DFT results

SCAN+rVV10 run on Al4Ni3Fe in P4/mmm, +2.4% biaxial strain in the (100) plane, other dimensions held finished: computed VBM–CBM gap = 0.0 eV
LDA+SOC run on NiRhMo in P6_3/mmc finished: DOS near EF (about ±0.2 eV) = 1.766 states/eV per atom, largest on-site spin moment = 0.001 μ_B
PET-OMAD-S (machine-learned potential) run on Ba5SSe4 in Immm finished: bulk elastic modulus = 39 GPa
PET-OMat-S (machine-learned potential) run on L12 Mn3Pt in Pm-3m, +1.2% uniaxial strain along [110] finished: volume = 13 Å³/atom [experiment: unstrained Mn3Pt (Pm-3m): volume 14.08 Å³/atom (diffraction)]
PET-OMat-S+D3(BJ) (machine-learned potential) run on K2SnCl2I4 in C2/m finished: lowest optical-branch frequency at the BZ center (negative for an imaginary mode) = -26.39 1/cm
vdW-DF3-opt1 run on hexagonal close-packed Al finished: DOS near EF (about ±0.2 eV) = 0.412 states/eV per atom, mean Fermi velocity ⟨vF⟩ = 15.37 10⁵ m/s
r2SCAN-L run on GaScAg2SSe3 in P1 finished: volume = 25 Å³/atom
Hartree-Fock run on Zn4HgSe2Te3 in R3m, +1.2% uniaxial strain along [11-20] finished: volume = 31 Å³/atom
mBEEF run on SnNiSc in F-43m finished: E_form = -0.7 eV atom⁻¹
PBEsol run on Ta5Cu in P2/m finished: volume = 17 Å³/atom
DD-RSH-CAM run on SiS2 in P4_2/nmc, on the lattice of GeS2 finished: computed VBM–CBM gap = 3.2 eV
HSE06 run on anhydrite II (CaSO4), +0.8% uniaxial strain along [100] finished: computed VBM–CBM gap = 8.1 eV